Calculated properties

When Sn3Pb3Cd2S8 [#25] (uniaxially strained by +0.5% along [100]) is calculated with PBEsol, the strain energy is 0.094 meV per atom and the applied uniaxial stress (σ > 0 for tension) is 0.333 GPa. We ran GFN1-xTB (tight binding) on cubic titanium disulfide [#227] (-2% equibiaxial strain in (110)) (remark: doubtful: the gap is so narrow that the bands may be crossed or inverted) and found that its calculated Eg^dir is 0.143 eV. We ran HSE06 on BiSnInMg [#99] and found that its density of electronic states g(E) within roughly 0.2 eV on either side of the Fermi level is 0.387 states/eV per atom and its mean magnitude of the group velocity on the Fermi surface is 10.78 10⁵ m/s. We ran r2SCAN on NbLu2LiO6 [#14] (+1.6% equibiaxial strain in (010)) (remark: doubtful) and found that its mh* (harmonic average over directions) is 2.439 m0. When TiAg3 [I4/mmm] is calculated with PBEsol, the net magnetic moment μ is 0.13 μB/atom. We ran r2SCAN on In4BAs3Sb2 [#160] (under biaxial strain of +1.5% in the (11-20) plane, other dimensions fixed) and found that its strain energy is 5.034 meV per atom and its mean in-plane normal stress in the tension-positive convention is 1.961 GPa. We ran PET-OMAD-S (machine-learned potential) on Cu2Al2Se2TeS [P1] and found that its atomic volume is 21.7 Å³/atom. We ran PET-MAD-S 1.6 (machine-learned potential) on Mg2HfZrRh2Ga2 [Fmm2] and found that its ΔHf is -0.55 eV per atom. We ran LDA on delafossite AgAlO2 [R-3m] (-1.6% uniaxial strain along [1-100]) and found that its atomic volume is 10.6 Å³/atom. In the lab, unstrained AgAlO2 (P63/mmc) shows a volume of 11.09 Å³/atom (diffraction). When CaPdP [Pmc21] is calculated with r2SCAN, the mass density is 4.959 g/cm^3, the avg. NN distance rNN is 2.546 Å, the lattice constant a is 4.287 Å, the unit-cell parameter b is 8.370 Å, the cell parameter along the c axis is 6.625 Å and the ⟨d⟩ from the Pd site to its 3 NNs is 2.377 Å. We ran r2SCAN on W3MoNb12 [#139] (+0.5% equibiaxial strain in (001)) and found that its out-of-plane strain ε⊥ for the (001) orientation is -0.536 %. When Ag8Zr [I4/mmm] is calculated with GFN1-xTB (tight binding), the frequency of the lowest Γ-point optical mode (negative values denote imaginary frequencies) is 76.31 1/cm. When Mg3HgS4 [#160] is calculated with GAM, the θD from the mean sound velocity is 284.0 K. We ran PBEsol on Y2Zn2Pb [P4/mbm] (remark: doubtful) and found that its density of electronic states g(E) within roughly 0.2 eV on either side of the Fermi level is 0.516 states/eV per atom. When C4H6AuF6N2P [#205] (uniaxially strained by +1% along [110]) is calculated with rVV10, the electron band mass is 1.81 m0. When TaSr3N3 [#63] is calculated with SevenNet-0+D3(BJ) (machine-learned potential), the ΔHf is -1.00 eV per atom.